TiOSe [No. 216] / MACE-MPA-0 (machine-learned potential) (remark: without LO-TO splitting) / ω$_{max}$(Γ): 284 cm⁻¹
AuFeSe$_{2}$ [No. 160] / SCAN (remark: doubtful: it includes the strain energy of another functional's geometry) / formation energy: -0.06 eV per atom
In2Ga2SSe3 [P3m1] / optB88-vdW / formation energy: -0.60 eV per atom
strontium aluminum niobate (Sr$_{2}$AlNbO$_{6}$) [No. 123], biaxially strained by -3% in the (100) plane / rSCAN (remark: doubtful) / hole eff. mass (directional harmonic avg.): 1.262 m0
GeSnBr4 [P4/nmm] / LDA / electron band mass: 0.32 m0
K$_{2}$TaBiO$_{6}$ [No. 123] / r2SCAN (remark: doubtful) / DOS near E$_{F}$ (about ±0.2 eV): 0.179 states/eV per atom
BeZnO$_{2}$ [No. 156] / HSE06@PBE / calculated direct band gap: 3.978 eV
Cu2InAlO4 [P-3m1] / HSE06 / calculated direct band gap: 3.419 eV
niobium indium carbide MAX phase, biaxially strained by -0.75% in the (11$\bar{2}$0) plane / CHGNet 0.3.0 (machine-learned potential) / strain energy: 0.549 meV per atom / average in-plane normal stress (+ tensile, − compressive): -0.712 GPa
CdMnTe$_{2}$ [No. 164] / r2SCAN (remark: not the ground state) / DOS near E$_{F}$ (about ±0.2 eV): 0.069 states/eV per atom / spin polarization P close to the Fermi level: 91.63 % / maximum site-projected spin moment: 4.409 Bohr magnetons
zirconium orthosilicate (ZrSiO$_{4}$) [No. 216] / PBE / modulus of rigidity (Hill average): 19.79 GPa / E$_{Hill}$: 55.77 GPa / c$_{11}$: 119.5 GPa / c$_{12}$: 93.31 GPa / c$_{44}$: 26.14 GPa [experiment: ZrSiO4 (phase not stated): shear modulus = 109 GPa (isotropic average); ZrSiO4 (zircon, I41/amd): Young's modulus = 206 GPa]
ordered GaP$_{0.4}$As$_{0.4}$Sb$_{0.2}$ [No. 119] / GFN1-xTB (tight binding) / atomic volume: 24.3 Å3/atom
ordered GeZr$_{0.5}$Ti$_{0.5}$O$_{3}$ [No. 38] / PBE / atomic volume: 13.7 Å3/atom
ordered Ta$_{0.5}$Nb$_{0.5}$P [No. 7], biaxially strained by -1% in the (001) plane / PET-OMat-S+D3(BJ) (machine-learned potential) / lowest zone-center optical phonon frequency (negative if imaginary): 134.2 cm⁻¹
Hg$_{2}$PI [No. 156] / PBEsol / DOS near E$_{F}$ (about ±0.2 eV): 0.291 states/eV per atom / average electron speed at the Fermi level: 6.422 10⁵ m/s
ordered GaTe$_{0.25}$Se$_{0.75}$ [No. 156], [11$\bar{2}$0] axis strained uniaxially by -1.2% / SevenNet-l3i5+D3(BJ) (machine-learned potential) / lowest zone-center optical phonon frequency (negative if imaginary): 14.47 cm⁻¹
NaAgH$_{2}$O$_{2}$ [No. 28] / vdW-DF-cx (remark: doubtful) / hole eff. mass (directional harmonic avg.): 2.520 m0
Pd3Ag3Sn2 [Pmm2], +2% biaxial strain in the (001) plane / MACE-MPA-0 (machine-learned potential) / atomic volume: 18.1 Å3/atom
cubic cobalt monogermanide / LDA / cell parameter a: 4.532 Å / density: 9.386 g cm⁻³ / ⟨d$_{NN}$⟩: 2.344 Å [experiment: a = 4.637 Å (cubic B20 (FeSi type), powder, earlier published value); CoGe (Ni3Sn4 type, C2/m): density = 8.24 g/cm³ (pycnometric)]
PdNi$_{2}$ [No. 139], FM state / WC / DOS near E$_{F}$ (about ±0.4 eV): 1.523 states/eV per atom / spin polarization P close to the Fermi level: -61.88 % / maximum site-projected spin moment: 0.745 Bohr magnetons
MgCd$_{2}$TeO$_{6}$ [No. 225] / PBEsol / atomic volume: 11.7 Å3/atom
rhodium dioxide (RhO$_{2}$), freestanding sheet, strained +1% along both in-plane axes / PBEsol (remark: without LO-TO splitting) / ω$_{max}$(Γ): 545 cm⁻¹
La$_{3}$AlP [No. 221] / PBE / DOS near E$_{F}$ (about ±0.2 eV): 0.655 states/eV per atom / modulus of rigidity (Hill average): 28.37 GPa / E$_{Hill}$: 71.18 GPa / c$_{11}$: 126.5 GPa / c$_{12}$: 9.22 GPa / c$_{44}$: 16.63 GPa
GaBAsSb [Pmm2] / PET-OMat-S (machine-learned potential) / modulus of rigidity (Hill average): 40.02 GPa / E$_{Hill}$: 101.5 GPa / Poisson's ratio (Hill): 0.269 / empirical Vickers hardness estimate: 6.043 GPa / polycrystalline P-wave velocity: 4.819 km s⁻¹ / polycrystalline shear wave velocity: 2.711 km s⁻¹
TaReS$_{2}$Se$_{2}$ [No. 187] / PBE+D3(BJ) / formation energy: -0.58 eV per atom
Ga2NP [P3m1] / PBE+D3 (remark: doubtful) / atomic volume: 15.8 Å3/atom
CoNbS$_{4}$, freestanding sheet, uniaxial strain of +1.5% parallel to the shortest primitive vector / r2SCAN / ionization potential (IP): 5.60 eV
LaVO$_{2}$S [No. 123] / PBEsol / formation energy: -2.28 eV per atom
rock-salt cesium chloride / PBEsol / calculated E$_{g}$: 4.79 eV [experiment: CsCl (Pm-3m): band gap = 8.2 eV]
ordered CaZnS$_{1.5}$Se$_{0.5}$ [No. 156] / LDA / calculated direct band gap: 1.518 eV
ordered Sc$_{0.25}$In$_{0.25}$Al$_{0.5}$N [No. 156], biaxially strained by -1.5% in the (11$\bar{2}$0) plane / PET-MAD-S 1.6 (machine-learned potential) / atomic volume: 12.4 Å3/atom
YVZr2 [P3m1] / PBE / formation energy: 0.28 eV per atom